Simulation summary

Formula  Space group  Functional  Result  expt.
Sn₂Si₂CGe₃  No. 160  DFT (PBEsol)  volume per atom 21.5 Å³/atom  -
body-centered cubic Ti  -  PBE+rVV10L  volume per atom 17.0 Å³/atom  volume = 17.68 Å³/atom (298 K, diffraction)
TaZrTi₂Si₄  No. 47  DFT (PBEsol)  density 6.490 g/cm³; average nearest-neighbor distance 2.590 Å; cell parameter a 3.637 Å; b-axis lattice constant 4.481 Å; unit-cell parameter c 7.538 Å; average distance from the Ta site to its 12 nearest neighbors 2.848 Å  -
PdNiCu2Sn4  P-3m1  SevenNet-l3i5 (machine-learned potential)  Voigt–Reuss–Hill shear modulus 15.55 GPa; modulus of elasticity (Hill average) 43.97 GPa; elastic stiffness constant C11 99.54 GPa; elastic stiffness constant C12 91.02 GPa; elastic stiffness constant C13 64.45 GPa; elastic stiffness constant C33 125.0 GPa  -